Simulation summary

With LDA, we obtain for cubic TiZrBa₂O₆ (space group Fm3̄m) (-0.5% uniaxial strain parallel to [110]) a cell volume per atom of 13.2 A^3/atom.

With LDA, we obtain for trigonal ZnMgO₂ (space group P3m1) ((0001) biaxial strain, ε = +3%) a cell volume per atom of 11.6 A^3/atom.

In experiments on InP (F-43m), the volume is 25.27 Å³/atom (diffraction). With GFN1-xTB (tight binding), we obtain for WZ InP a cell volume per atom of 26.7 A^3/atom.

With PBEsol, we obtain for Pt6Ge2Si (space group P-6) (-0.8% biaxial strain in the (11-20) plane) a cell volume per atom of 14.9 A^3/atom.

Calculations on trigonal NiCoMn (space group P3m1) with PBE yield a cell volume per atom of 11.3 A^3/atom.

With SevenNet-l3i5 (machine-learned potential), we obtain for orthorhombic NiFe₂ (space group Cmcm) a cell volume per atom of 11.6 A^3/atom.

As measured, TiO2 (P42/mnm) has a volume of 10.41 Å³/atom (diffraction). With PBEsol, we obtain for orthorhombic TiO₂ (space group Pnma) a cell volume per atom of 16.5 A^3/atom.

With PBEsol, we obtain for rhombohedral Al₃GaCdZnO₈ (space group R3m) ((0001) biaxial strain, ε = -0.75%) a cell volume per atom of 10.1 A^3/atom.